formula & space group & theory & result & experiment \\
\hline
thallium indium disulfide-III & - & r2SCAN & volume 24.2 Å³ per atom & volume 23.43 Å³/atom (diffraction) \\
La₂Pd₆Ge & R3̄m, #166 & r2SCAN & absorption of a small sphere in water (400 to 700 nm) 15 μm²/μm³; absorption of a small sphere in water (700 to 1350 nm) 7.0 μm²/μm³ & - \\
NH₄PbCl₃ & R3, #146 & r2SCAN & nearest neighbours (N–H) 1.02 Å; nearest neighbours (H–Cl) 2.26 Å; nearest neighbours (Pb–Cl) 2.84 Å & - \\
Sr₂CrTiO₆ & C2/m, #12 & r²SCAN+U & elastic constant (C11) 325 GPa; elastic constant (C12) 117 GPa; elastic constant (C13) 109 GPa; elastic constant (C22) 348 GPa; elastic constant (C23) 107 GPa; elastic constant (C33) 354 GPa & - \\
BaBePuN₃ & P2₁/m, #11 & r2SCAN & volume 15.4 Å³ per atom & - \\
LiSrGa & I4/mmm, #139 & r2SCAN & volume 26.3 Å³ per atom & - \\
Nb6FeAl2 & P-62m & r2SCAN & permittivity at 633 nm (ε1) 3.2; permittivity at 633 nm (ε2) 26 & - \\
YScCS & R3m, #160 & r2SCAN & permittivity at 633 nm (ε1) 11; permittivity at 633 nm (ε2) 8.3 & - \\
Ni(NH₃)₂Br₂ & C2/m, #12 & r²SCAN+U+rVV10 & elastic constant (C11) 31.6 GPa; elastic constant (C12) 19.4 GPa; elastic constant (C13) 14.6 GPa; elastic constant (C22) 28.8 GPa; elastic constant (C23) 15.4 GPa; elastic constant (C33) 53.0 GPa & - \\
cesium oxalate & P2₁/c, #14 & r2SCAN & bulk over shear modulus 2.51; longitudinal sound speed 3.08 km/s; transverse sound speed 1.57 km/s; mean sound speed 1.76 km/s; Debye temperature 195 K; minimum lattice thermal conductivity 0.48 W/(m K) & - \\
Ni₃CrSe₂S₂ & Cmm2, #35 & r2SCAN & mean Bader charge (Ni) 0.43 e; mean Bader charge (Cr) 1.07 e; mean Bader charge (Se) -0.49 e; mean Bader charge (S) -0.69 e & - \\
Y₂Pd₅Ga₅ & Pmmm, #47 & r2SCAN & resistivity times mean free path along worst axis 14.7 ×10⁻¹⁶ Ω m² & - \\